Calculated properties

zirconium monosilicide in Fm-3m by PET-OMAD-S (machine-learned potential) → volume per atom 19.0 A^3/atom; vs measured: ZrSi (Cmcm): volume 17.49 Å³/atom (diffraction)
Sr4SnTe5 in R-3m by LDA → volume per atom 34.3 A^3/atom